Calculated properties

According to Boltzmann equation in PET-MAD, on a structure that the potential relaxed and DFT didn't, Lu1 S2 [P-1] (temperature: 300) has a Tr(κL)/3 at 300 K (BTE, ML interatomic potential) of 4.25 W/(m·K), a highest principal lattice thermal conductivity at 300 K from the Peierls–Boltzmann equation with a machine-learned force field of 5.60 W/(m·K), a MLIP-BTE phonon thermal conductivity at 300 K, minimised over all directions of 2.50 W/(m·K), a κL,max/κL,min at 300 K (MLIP, BTE) of 2.24, an average isotopically pure lattice thermal conductivity at 300 K (BTE, machine-learning potential) of 4.27 W/(m·K) and a mean ratio of phonon linewidth to phonon frequency at 300 K from the Boltzmann equation with MLIP force constants of 1.97 %. According to Boltzmann equation in PET-OMat, on a structure that the potential relaxed and DFT didn't, BaLu₂CuO₅ (Lu211) [Pnma] (temperature: 300) has a Tr(κL)/3 at 300 K (BTE, ML interatomic potential) of 3.35 W/(m·K), a highest principal lattice thermal conductivity at 300 K from the Peierls–Boltzmann equation with a machine-learned force field of 3.67 W/(m·K), a MLIP-BTE phonon thermal conductivity at 300 K, minimised over all directions of 3.10 W/(m·K), a κL,max/κL,min at 300 K (MLIP, BTE) of 1.18, an average isotopically pure lattice thermal conductivity at 300 K (BTE, machine-learning potential) of 3.35 W/(m·K) and a mean ratio of phonon linewidth to phonon frequency at 300 K from the Boltzmann equation with MLIP force constants of 2.93 %. At the Boltzmann equation in PET-OMat, on a structure that the potential relaxed and DFT didn't level, LaFeGe2O7 [P21/c] (temperature: 300) shows a Tr(κL)/3 at 300 K (BTE, ML interatomic potential) of 3.72 W/(m·K), a highest principal lattice thermal conductivity at 300 K from the Peierls–Boltzmann equation with a machine-learned force field of 4.56 W/(m·K), a MLIP-BTE phonon thermal conductivity at 300 K, minimised over all directions of 3.14 W/(m·K), a κL,max/κL,min at 300 K (MLIP, BTE) of 1.45, an average isotopically pure lattice thermal conductivity at 300 K (BTE, machine-learning potential) of 3.73 W/(m·K) and a mean ratio of phonon linewidth to phonon frequency at 300 K from the Boltzmann equation with MLIP force constants of 1.90 %. At the Boltzmann equation in PET-MAD, on a structure that the potential relaxed and DFT didn't level, Ag3 Ga3 O12 Te2 [Ia-3d] (temperature: 300) shows a Tr(κL)/3 at 300 K (BTE, ML interatomic potential) of 2.60 W/(m·K), a highest principal lattice thermal conductivity at 300 K from the Peierls–Boltzmann equation with a machine-learned force field of 2.60 W/(m·K), a MLIP-BTE phonon thermal conductivity at 300 K, minimised over all directions of 2.60 W/(m·K), a κL,max/κL,min at 300 K (MLIP, BTE) of 1.00, an average isotopically pure lattice thermal conductivity at 300 K (BTE, machine-learning potential) of 2.61 W/(m·K) and a mean ratio of phonon linewidth to phonon frequency at 300 K from the Boltzmann equation with MLIP force constants of 2.80 %. According to Boltzmann equation in PET-MAD, on a structure that the potential relaxed and DFT didn't, F6 Mg2 Zn1 [P-31m] (temperature: 300) has a Tr(κL)/3 at 300 K (BTE, ML interatomic potential) of 7.74 W/(m·K), a highest principal lattice thermal conductivity at 300 K from the Peierls–Boltzmann equation with a machine-learned force field of 8.08 W/(m·K), a MLIP-BTE phonon thermal conductivity at 300 K, minimised over all directions of 7.05 W/(m·K), a κL,max/κL,min at 300 K (MLIP, BTE) of 1.15, an average isotopically pure lattice thermal conductivity at 300 K (BTE, machine-learning potential) of 7.82 W/(m·K) and a mean ratio of phonon linewidth to phonon frequency at 300 K from the Boltzmann equation with MLIP force constants of 2.00 %. At the Boltzmann equation in PET-MAD, on a structure that the potential relaxed and DFT didn't level, In1 La3 Po6 [Cmc2₁] (temperature: 300) shows a Tr(κL)/3 at 300 K (BTE, ML interatomic potential) of 0.86 W/(m·K), a highest principal lattice thermal conductivity at 300 K from the Peierls–Boltzmann equation with a machine-learned force field of 0.95 W/(m·K), a MLIP-BTE phonon thermal conductivity at 300 K, minimised over all directions of 0.78 W/(m·K), a κL,max/κL,min at 300 K (MLIP, BTE) of 1.23, an average isotopically pure lattice thermal conductivity at 300 K (BTE, machine-learning potential) of 0.86 W/(m·K) and a mean ratio of phonon linewidth to phonon frequency at 300 K from the Boltzmann equation with MLIP force constants of 2.28 %. As measured, KMgF3 (Pm-3m) has a thermal conductivity of 10 W/(m K) (295 K). According to Boltzmann equation in PET-MAD, on a structure that the potential relaxed and DFT didn't, KMgF₃ (potassium magnesium fluoride) [Pm-3m] (temperature: 300) has a Tr(κL)/3 at 300 K (BTE, ML interatomic potential) of 7.95 W/(m·K), a highest principal lattice thermal conductivity at 300 K from the Peierls–Boltzmann equation with a machine-learned force field of 7.95 W/(m·K), a MLIP-BTE phonon thermal conductivity at 300 K, minimised over all directions of 7.95 W/(m·K), a κL,max/κL,min at 300 K (MLIP, BTE) of 1.00, an average isotopically pure lattice thermal conductivity at 300 K (BTE, machine-learning potential) of 8.02 W/(m·K) and a mean ratio of phonon linewidth to phonon frequency at 300 K from the Boltzmann equation with MLIP force constants of 2.00 %. According to Boltzmann equation in PET-MAD, on a structure that the potential relaxed and DFT didn't, Bi1 La2 N1 O3 Te1 Th2 [Pmm2] (temperature: 300) has a Tr(κL)/3 at 300 K (BTE, ML interatomic potential) of 7.15 W/(m·K), a highest principal lattice thermal conductivity at 300 K from the Peierls–Boltzmann equation with a machine-learned force field of 9.93 W/(m·K), a MLIP-BTE phonon thermal conductivity at 300 K, minimised over all directions of 1.59 W/(m·K), a κL,max/κL,min at 300 K (MLIP, BTE) of 6.24, an average isotopically pure lattice thermal conductivity at 300 K (BTE, machine-learning potential) of 7.22 W/(m·K) and a mean ratio of phonon linewidth to phonon frequency at 300 K from the Boltzmann equation with MLIP force constants of 1.20 %. According to Boltzmann equation in PET-OMat, on a structure that the potential relaxed and DFT didn't, As8 Ba3 Ce4 Sr1 [R-3m] (temperature: 300) has a Tr(κL)/3 at 300 K (BTE, ML interatomic potential) of 5.15 W/(m·K), a highest principal lattice thermal conductivity at 300 K from the Peierls–Boltzmann equation with a machine-learned force field of 5.97 W/(m·K), a MLIP-BTE phonon thermal conductivity at 300 K, minimised over all directions of 4.74 W/(m·K), a κL,max/κL,min at 300 K (MLIP, BTE) of 1.26, an average isotopically pure lattice thermal conductivity at 300 K (BTE, machine-learning potential) of 5.18 W/(m·K) and a mean ratio of phonon linewidth to phonon frequency at 300 K from the Boltzmann equation with MLIP force constants of 0.77 %. At the Boltzmann equation in PET-MAD, on a structure that the potential relaxed and DFT didn't level, LuAsO₄ (lutetium arsenate) [I4₁/amd] (temperature: 300) shows a Tr(κL)/3 at 300 K (BTE, ML interatomic potential) of 9.58 W/(m·K), a highest principal lattice thermal conductivity at 300 K from the Peierls–Boltzmann equation with a machine-learned force field of 12.22 W/(m·K), a MLIP-BTE phonon thermal conductivity at 300 K, minimised over all directions of 8.26 W/(m·K), a κL,max/κL,min at 300 K (MLIP, BTE) of 1.48, an average isotopically pure lattice thermal conductivity at 300 K (BTE, machine-learning potential) of 9.59 W/(m·K) and a mean ratio of phonon linewidth to phonon frequency at 300 K from the Boltzmann equation with MLIP force constants of 1.41 %. At the Boltzmann equation in PET-MAD, on a structure that the potential relaxed and DFT didn't level, SnP2O6 [R-3] (temperature: 300, grain: 20) shows a Tr(κL)/3 at 300 K (BTE, ML interatomic potential) of 13.17 W/(m·K), a highest principal lattice thermal conductivity at 300 K from the Peierls–Boltzmann equation with a machine-learned force field of 13.55 W/(m·K), a MLIP-BTE phonon thermal conductivity at 300 K, minimised over all directions of 12.98 W/(m·K), a κL,max/κL,min at 300 K (MLIP, BTE) of 1.04, an average isotopically pure lattice thermal conductivity at 300 K (BTE, machine-learning potential) of 13.39 W/(m·K) and a mean ratio of phonon linewidth to phonon frequency at 300 K from the Boltzmann equation with MLIP force constants of 1.33 %. At the Boltzmann equation in PET-OMat, on a structure that the potential relaxed and DFT didn't level, Ba1 Co1 O2 [P3₁21] (temperature: 300) shows a Tr(κL)/3 at 300 K (BTE, ML interatomic potential) of 1.92 W/(m·K), a highest principal lattice thermal conductivity at 300 K from the Peierls–Boltzmann equation with a machine-learned force field of 2.22 W/(m·K), a MLIP-BTE phonon thermal conductivity at 300 K, minimised over all directions of 1.76 W/(m·K), a κL,max/κL,min at 300 K (MLIP, BTE) of 1.26, an average isotopically pure lattice thermal conductivity at 300 K (BTE, machine-learning potential) of 1.93 W/(m·K) and a mean ratio of phonon linewidth to phonon frequency at 300 K from the Boltzmann equation with MLIP force constants of 4.00 %. At the Boltzmann equation in PET-MAD, on a structure that the potential relaxed and DFT didn't level, Ca2LaSbO6 [P21] (temperature: 300) shows a Tr(κL)/3 at 300 K (BTE, ML interatomic potential) of 2.24 W/(m·K), a highest principal lattice thermal conductivity at 300 K from the Peierls–Boltzmann equation with a machine-learned force field of 2.33 W/(m·K), a MLIP-BTE phonon thermal conductivity at 300 K, minimised over all directions of 2.19 W/(m·K), a κL,max/κL,min at 300 K (MLIP, BTE) of 1.06, an average isotopically pure lattice thermal conductivity at 300 K (BTE, machine-learning potential) of 2.25 W/(m·K) and a mean ratio of phonon linewidth to phonon frequency at 300 K from the Boltzmann equation with MLIP force constants of 3.03 %. According to Boltzmann equation in PET-MAD, on a structure that the potential relaxed and DFT didn't, Ag2 In1 O4 Tl1 [P-3m1] (temperature: 300, grain: 50) has a Tr(κL)/3 at 300 K (BTE, ML interatomic potential) of 7.06 W/(m·K), a highest principal lattice thermal conductivity at 300 K from the Peierls–Boltzmann equation with a machine-learned force field of 7.25 W/(m·K), a MLIP-BTE phonon thermal conductivity at 300 K, minimised over all directions of 6.96 W/(m·K), a κL,max/κL,min at 300 K (MLIP, BTE) of 1.04, an average isotopically pure lattice thermal conductivity at 300 K (BTE, machine-learning potential) of 7.11 W/(m·K) and a mean ratio of phonon linewidth to phonon frequency at 300 K from the Boltzmann equation with MLIP force constants of 2.79 %. At the Boltzmann equation in PET-MAD, on a structure that the potential relaxed and DFT didn't level, Be1 Hf1 Mo3 O8 [P6₃mc] (temperature: 300) shows a Tr(κL)/3 at 300 K (BTE, ML interatomic potential) of 6.96 W/(m·K), a highest principal lattice thermal conductivity at 300 K from the Peierls–Boltzmann equation with a machine-learned force field of 7.53 W/(m·K), a MLIP-BTE phonon thermal conductivity at 300 K, minimised over all directions of 5.82 W/(m·K), a κL,max/κL,min at 300 K (MLIP, BTE) of 1.29, an average isotopically pure lattice thermal conductivity at 300 K (BTE, machine-learning potential) of 7.07 W/(m·K) and a mean ratio of phonon linewidth to phonon frequency at 300 K from the Boltzmann equation with MLIP force constants of 1.24 %. According to Boltzmann equation in PET-OMat, on a structure that the potential relaxed and DFT didn't, Gd2 K1 Rb1 S4 [R-3m] (temperature: 300) has a Tr(κL)/3 at 300 K (BTE, ML interatomic potential) of 2.80 W/(m·K), a highest principal lattice thermal conductivity at 300 K from the Peierls–Boltzmann equation with a machine-learned force field of 3.53 W/(m·K), a MLIP-BTE phonon thermal conductivity at 300 K, minimised over all directions of 1.36 W/(m·K), a κL,max/κL,min at 300 K (MLIP, BTE) of 2.59, an average isotopically pure lattice thermal conductivity at 300 K (BTE, machine-learning potential) of 2.83 W/(m·K) and a mean ratio of phonon linewidth to phonon frequency at 300 K from the Boltzmann equation with MLIP force constants of 2.17 %. In experiments on PbMoO4 (I41/a), the thermal conductivity is 1.5 W/(m K) (295 K, quoted from Pinnow et al.). At the Boltzmann equation in PET-MAD, on a structure that the potential relaxed and DFT didn't level, PbMoO₄ (lead molybdate) [P2₁/c] (temperature: 300) shows a Tr(κL)/3 at 300 K (BTE, ML interatomic potential) of 0.64 W/(m·K), a highest principal lattice thermal conductivity at 300 K from the Peierls–Boltzmann equation with a machine-learned force field of 0.78 W/(m·K), a MLIP-BTE phonon thermal conductivity at 300 K, minimised over all directions of 0.47 W/(m·K), a κL,max/κL,min at 300 K (MLIP, BTE) of 1.66, an average isotopically pure lattice thermal conductivity at 300 K (BTE, machine-learning potential) of 0.64 W/(m·K) and a mean ratio of phonon linewidth to phonon frequency at 300 K from the Boltzmann equation with MLIP force constants of 7.91 %. According to Boltzmann equation in PET-MAD, on a structure that the potential relaxed and DFT didn't, CaAl2Si2As2 [R-3m] (temperature: 300) has a Tr(κL)/3 at 300 K (BTE, ML interatomic potential) of 17.48 W/(m·K), a highest principal lattice thermal conductivity at 300 K from the Peierls–Boltzmann equation with a machine-learned force field of 20.19 W/(m·K), a MLIP-BTE phonon thermal conductivity at 300 K, minimised over all directions of 12.07 W/(m·K), a κL,max/κL,min at 300 K (MLIP, BTE) of 1.67, an average isotopically pure lattice thermal conductivity at 300 K (BTE, machine-learning potential) of 17.75 W/(m·K) and a mean ratio of phonon linewidth to phonon frequency at 300 K from the Boltzmann equation with MLIP force constants of 0.60 %. At the Boltzmann equation in PET-MAD, on a structure that the potential relaxed and DFT didn't level, O6 Ta3 Y1 [P6₃/mcm] (temperature: 300) shows a Tr(κL)/3 at 300 K (BTE, ML interatomic potential) of 23.86 W/(m·K), a highest principal lattice thermal conductivity at 300 K from the Peierls–Boltzmann equation with a machine-learned force field of 30.66 W/(m·K), a MLIP-BTE phonon thermal conductivity at 300 K, minimised over all directions of 10.24 W/(m·K), a κL,max/κL,min at 300 K (MLIP, BTE) of 2.99, an average isotopically pure lattice thermal conductivity at 300 K (BTE, machine-learning potential) of 24.14 W/(m·K) and a mean ratio of phonon linewidth to phonon frequency at 300 K from the Boltzmann equation with MLIP force constants of 0.48 %. At the Boltzmann equation in PET-MAD, on a structure that the potential relaxed and DFT didn't level, Mg1 O2 Zn1 [P-4m2] (temperature: 300) shows a Tr(κL)/3 at 300 K (BTE, ML interatomic potential) of 39.74 W/(m·K), a highest principal lattice thermal conductivity at 300 K from the Peierls–Boltzmann equation with a machine-learned force field of 43.81 W/(m·K), a MLIP-BTE phonon thermal conductivity at 300 K, minimised over all directions of 31.61 W/(m·K), a κL,max/κL,min at 300 K (MLIP, BTE) of 1.39, an average isotopically pure lattice thermal conductivity at 300 K (BTE, machine-learning potential) of 43.27 W/(m·K) and a mean ratio of phonon linewidth to phonon frequency at 300 K from the Boltzmann equation with MLIP force constants of 0.85 %. At the Boltzmann equation in PET-MAD, on a structure that the potential relaxed and DFT didn't level, Hf4 La1 O12 Sr2 Tl1 [Pm] (temperature: 300) shows a Tr(κL)/3 at 300 K (BTE, ML interatomic potential) of 2.40 W/(m·K), a highest principal lattice thermal conductivity at 300 K from the Peierls–Boltzmann equation with a machine-learned force field of 2.53 W/(m·K), a MLIP-BTE phonon thermal conductivity at 300 K, minimised over all directions of 2.32 W/(m·K), a κL,max/κL,min at 300 K (MLIP, BTE) of 1.09, an average isotopically pure lattice thermal conductivity at 300 K (BTE, machine-learning potential) of 2.40 W/(m·K) and a mean ratio of phonon linewidth to phonon frequency at 300 K from the Boltzmann equation with MLIP force constants of 3.32 %. According to Boltzmann equation in PET-OMat, on a structure that the potential relaxed and DFT didn't, Mg1 Ni1 O2 [P4/nmm] (temperature: 300) has a Tr(κL)/3 at 300 K (BTE, ML interatomic potential) of 25.57 W/(m·K), a highest principal lattice thermal conductivity at 300 K from the Peierls–Boltzmann equation with a machine-learned force field of 27.03 W/(m·K), a MLIP-BTE phonon thermal conductivity at 300 K, minimised over all directions of 22.65 W/(m·K), a κL,max/κL,min at 300 K (MLIP, BTE) of 1.19, an average isotopically pure lattice thermal conductivity at 300 K (BTE, machine-learning potential) of 26.45 W/(m·K) and a mean ratio of phonon linewidth to phonon frequency at 300 K from the Boltzmann equation with MLIP force constants of 1.40 %. Experimentally, Ga4 In1 N5 (alloy, P63mc) has a thermal conductivity of 4.7 W/(m K) (film, doped, 125 nm, along c, 295 K, time-domain thermoreflectance). According to Boltzmann equation in PET-MAD, on a structure that the potential relaxed and DFT didn't, Ga4 In1 N5 [R3m] (temperature: 300) has a Tr(κL)/3 at 300 K (BTE, ML interatomic potential) of 80.54 W/(m·K), a highest principal lattice thermal conductivity at 300 K from the Peierls–Boltzmann equation with a machine-learned force field of 98.31 W/(m·K), a MLIP-BTE phonon thermal conductivity at 300 K, minimised over all directions of 44.98 W/(m·K), a κL,max/κL,min at 300 K (MLIP, BTE) of 2.19, an average isotopically pure lattice thermal conductivity at 300 K (BTE, machine-learning potential) of 92.99 W/(m·K) and a mean ratio of phonon linewidth to phonon frequency at 300 K from the Boltzmann equation with MLIP force constants of 0.30 %. According to Boltzmann equation in PET-MAD, on a structure that the potential relaxed and DFT didn't, CsInSb2As2 [C2] (temperature: 300) has a Tr(κL)/3 at 300 K (BTE, ML interatomic potential) of 0.91 W/(m·K), a highest principal lattice thermal conductivity at 300 K from the Peierls–Boltzmann equation with a machine-learned force field of 1.53 W/(m·K), a MLIP-BTE phonon thermal conductivity at 300 K, minimised over all directions of 0.32 W/(m·K), a κL,max/κL,min at 300 K (MLIP, BTE) of 4.73, an average isotopically pure lattice thermal conductivity at 300 K (BTE, machine-learning potential) of 0.91 W/(m·K) and a mean ratio of phonon linewidth to phonon frequency at 300 K from the Boltzmann equation with MLIP force constants of 2.02 %. At the Boltzmann equation in PET-MAD, on a structure that the potential relaxed and DFT didn't level, Ag1 Al3 Sb2 Te2 [Pmc2₁] (temperature: 300) shows a Tr(κL)/3 at 300 K (BTE, ML interatomic potential) of 3.91 W/(m·K), a highest principal lattice thermal conductivity at 300 K from the Peierls–Boltzmann equation with a machine-learned force field of 5.51 W/(m·K), a MLIP-BTE phonon thermal conductivity at 300 K, minimised over all directions of 1.91 W/(m·K), a κL,max/κL,min at 300 K (MLIP, BTE) of 2.88, an average isotopically pure lattice thermal conductivity at 300 K (BTE, machine-learning potential) of 3.96 W/(m·K) and a mean ratio of phonon linewidth to phonon frequency at 300 K from the Boltzmann equation with MLIP force constants of 1.08 %. According to Boltzmann equation in PET-MAD, on a structure that the potential relaxed and DFT didn't, Al1 Ga1 P2 [R3m] (temperature: 300, grain: 20) has a Tr(κL)/3 at 300 K (BTE, ML interatomic potential) of 51.65 W/(m·K), a highest principal lattice thermal conductivity at 300 K from the Peierls–Boltzmann equation with a machine-learned force field of 55.78 W/(m·K), a MLIP-BTE phonon thermal conductivity at 300 K, minimised over all directions of 43.38 W/(m·K), a κL,max/κL,min at 300 K (MLIP, BTE) of 1.29, an average isotopically pure lattice thermal conductivity at 300 K (BTE, machine-learning potential) of 52.80 W/(m·K) and a mean ratio of phonon linewidth to phonon frequency at 300 K from the Boltzmann equation with MLIP force constants of 0.54 %. At the Boltzmann equation in PET-MAD, on a structure that the potential relaxed and DFT didn't level, O6 Ra1 Rb1 W1 Y1 [F-43m] (temperature: 300) shows a Tr(κL)/3 at 300 K (BTE, ML interatomic potential) of 2.98 W/(m·K), a highest principal lattice thermal conductivity at 300 K from the Peierls–Boltzmann equation with a machine-learned force field of 2.98 W/(m·K), a MLIP-BTE phonon thermal conductivity at 300 K, minimised over all directions of 2.98 W/(m·K), a κL,max/κL,min at 300 K (MLIP, BTE) of 1.00, an average isotopically pure lattice thermal conductivity at 300 K (BTE, machine-learning potential) of 2.99 W/(m·K) and a mean ratio of phonon linewidth to phonon frequency at 300 K from the Boltzmann equation with MLIP force constants of 2.46 %. At the Boltzmann equation in PET-MAD, on a structure that the potential relaxed and DFT didn't level, In2 S2 Te3 [C2/m] (temperature: 300) shows a Tr(κL)/3 at 300 K (BTE, ML interatomic potential) of 2.41 W/(m·K), a highest principal lattice thermal conductivity at 300 K from the Peierls–Boltzmann equation with a machine-learned force field of 6.09 W/(m·K), a MLIP-BTE phonon thermal conductivity at 300 K, minimised over all directions of 0.35 W/(m·K), a κL,max/κL,min at 300 K (MLIP, BTE) of 17.37, an average isotopically pure lattice thermal conductivity at 300 K (BTE, machine-learning potential) of 2.44 W/(m·K) and a mean ratio of phonon linewidth to phonon frequency at 300 K from the Boltzmann equation with MLIP force constants of 2.50 %. At the Boltzmann equation in PET-MAD, on a structure that the potential relaxed and DFT didn't level, Au2 O8 Pd1 Zn4 [Pmmm] (temperature: 300) shows a Tr(κL)/3 at 300 K (BTE, ML interatomic potential) of 9.95 W/(m·K), a highest principal lattice thermal conductivity at 300 K from the Peierls–Boltzmann equation with a machine-learned force field of 18.15 W/(m·K), a MLIP-BTE phonon thermal conductivity at 300 K, minimised over all directions of 5.19 W/(m·K), a κL,max/κL,min at 300 K (MLIP, BTE) of 3.50, an average isotopically pure lattice thermal conductivity at 300 K (BTE, machine-learning potential) of 10.19 W/(m·K) and a mean ratio of phonon linewidth to phonon frequency at 300 K from the Boltzmann equation with MLIP force constants of 1.74 %. As measured, CuInS2 (I-42d) has a thermal conductivity of 0.037 W/(cm K) (chalcopyrite). According to Boltzmann equation in PET-MAD, on a structure that the potential relaxed and DFT didn't, chalcopyrite copper indium sulfide [I-42d] (temperature: 300) has a Tr(κL)/3 at 300 K (BTE, ML interatomic potential) of 6.65 W/(m·K), a highest principal lattice thermal conductivity at 300 K from the Peierls–Boltzmann equation with a machine-learned force field of 6.83 W/(m·K), a MLIP-BTE phonon thermal conductivity at 300 K, minimised over all directions of 6.56 W/(m·K), a κL,max/κL,min at 300 K (MLIP, BTE) of 1.04, an average isotopically pure lattice thermal conductivity at 300 K (BTE, machine-learning potential) of 6.67 W/(m·K) and a mean ratio of phonon linewidth to phonon frequency at 300 K from the Boltzmann equation with MLIP force constants of 2.44 %. At the Boltzmann equation in PET-MAD, on a structure that the potential relaxed and DFT didn't level, Ba2 Bi2 Ca1 [Pnma] (temperature: 300) shows a Tr(κL)/3 at 300 K (BTE, ML interatomic potential) of 0.49 W/(m·K), a highest principal lattice thermal conductivity at 300 K from the Peierls–Boltzmann equation with a machine-learned force field of 0.62 W/(m·K), a MLIP-BTE phonon thermal conductivity at 300 K, minimised over all directions of 0.38 W/(m·K), a κL,max/κL,min at 300 K (MLIP, BTE) of 1.64, an average isotopically pure lattice thermal conductivity at 300 K (BTE, machine-learning potential) of 0.50 W/(m·K) and a mean ratio of phonon linewidth to phonon frequency at 300 K from the Boltzmann equation with MLIP force constants of 3.10 %. At the Boltzmann equation in PET-MAD, on a structure that the potential relaxed and DFT didn't level, Mg2Zr7O16 [P-1] (temperature: 300) shows a Tr(κL)/3 at 300 K (BTE, ML interatomic potential) of 1.54 W/(m·K), a highest principal lattice thermal conductivity at 300 K from the Peierls–Boltzmann equation with a machine-learned force field of 1.62 W/(m·K), a MLIP-BTE phonon thermal conductivity at 300 K, minimised over all directions of 1.48 W/(m·K), a κL,max/κL,min at 300 K (MLIP, BTE) of 1.10, an average isotopically pure lattice thermal conductivity at 300 K (BTE, machine-learning potential) of 1.54 W/(m·K) and a mean ratio of phonon linewidth to phonon frequency at 300 K from the Boltzmann equation with MLIP force constants of 6.32 %.